Calculated properties

- TaIr3 (No. 59): HSE theoretical band gap 0.0 eV
- NaTbO2 (No. 166): r²SCAN largest spin moment on one atom 5.810 μB
- Ba2HfS4 (No. 55): mBEEF hole mass (harmonic mean over directions) 0.700 m_e
- AgAu2AsS4 (No. 31): MACE-MPA-0 (machine-learned potential) shear modulus (Hill average) 6.21 GPa, Young's modulus (Hill average) 16.57 GPa, Poisson's ratio (Hill average) 0.334, longitudinal speed of sound in a polycrystal 2.034 km/s, transverse speed of sound in a polycrystal 1.015 km/s, elastic Debye temperature 117.1 K
- ZnNiN (No. 123), using the MgNiN cell parameters: GGA-PBEsol mean distance to the nearest neighbour 1.912 Å, mean distance from the Zn site to its 4 nearest neighbours 2.195 Å
- NbAs2 (No. 12), (100) in-plane biaxial strain of -3%: DFT-LDA energy relative to the unstrained cell 28.63 meV/atom, mean in-plane stress, positive in tension -8.925 GPa
- Ba2SBr2 (R-3m), on the lattice of Pb2SBr2: r²SCAN+rVV10 mean distance to the nearest neighbour 3.078 Å, mean distance from the Ba site to its 6 nearest neighbours 3.082 Å
- Cs3KPd2H4 (No. 38): HSE12 theoretical band gap 1.9 eV
- WSn3S5Se3 (No. 8): GGA-PBEsol density of states within about 0.4 eV of the Fermi level 0.415 states/eV per atom
- Hf5SSe9 (P3m1): rVV10 (remark: without LO-TO splitting) highest zone-center phonon 288 cm⁻¹
- cubic Hf3N4 (I-43d), -3% biaxial strain in the (110) plane: HSE volume 10 Å³ per atom; vs expt.: unstrained Hf3N4 (I-43d): volume 10.75 Å³/atom (diffraction)
- HfVSi (No. 189): GGA-PBEsol magnetic moment 0.1 μB per atom